We ran PBEsol on Ge2 S1 Te1 [#8] (+1.5% biaxial strain in the (100) plane) (remark: without LO-TO splitting) and found that its top zone-centre optical mode is 204 cm^-1.
We ran r²SCAN+D3(BJ) on Ba3 Cd1 O4 [#65] and found that its V/N is 19.1 Å³ per atom.
When 4H-Ge [P63/mmc] (started as P63/mmc) is calculated with PET-OMAD-S (machine-learned potential), the V/N is 22.8 Å³ per atom. In experiments on Ge (Fd-3m), the volume is 22.64 Å³/atom (298 K, diffraction).
We ran r2SCAN on ScZrZn6 [P-6m2] and found that its ρ_calc is 6.843 g cm⁻³, its mean NN distance is 2.718 Å, its length of lattice vector a is 5.846 Å, its c is 4.333 Å and its average nearest-neighbor distance at the 12-coordinate Sc site is 2.862 Å.
When Re2 V1 [#139] is calculated with PBEsol, the electronic density of states near the Fermi level (within about 0.2 eV) is 0.746 states/eV per atom and the ⟨vF⟩ is 5.846 10⁵ m/s.
We ran vdW-DF-cx on N6 Nb1 Ta3 Ti2 [#146] (on the lattice of Ti2NbMo3N6) and found that its electronic density of states near the Fermi level (within about 0.4 eV) is 0.377 states/eV per atom.
When Al1 Hf1 Pt1 Rh1 [#119] is calculated with vdW-DF3-opt1, the V/N is 15.6 Å³ per atom.
We ran LDA on Al2 Co3 Ge1 [#123] and found that its net spin moment is 0.17 μB per atom.
When Cl2 Cs1 Cu1 [#166] is calculated with HSE06 (remark: doubtful: two programs disagree under PBEsol), the V/N is 47.1 Å³ per atom.
When B1 Br2 O3 Rb1 Zn2 [#155] is calculated with r²SCAN+D4, the effective mass of electrons is 0.44 m_0.
We ran rVV10 on Br1 Cl7 Mo2 O2 [#1] (remark: doubtful) and found that its hole effective mass (harmonic mean over directions) is 4.244 m_0.
When Mo3 Se1 Te5 [#146] is calculated with rev-vdW-DF2 (remark: doubtful: the gap is so narrow that the bands may be inverted), the effective mass of electrons is 1.66 m_0.
When Cu2 Hf1 S3 [#11] is calculated with r2SCAN (remark: without LO-TO splitting), the top zone-centre optical mode is 397 cm^-1.
When Al4 Ni1 Rh3 [#123] is calculated with PBEsol (remark: without LO-TO splitting), the top zone-centre optical mode is 416 cm^-1.
When Be1 Cd1 Hg1 Se3 [#8] is calculated with r2SCAN, the hole effective mass (harmonic mean over directions) is 0.247 m_0.
We ran PBEsol on Cu3 Sc4 [#166] and found that its V/N is 18.2 Å³ per atom.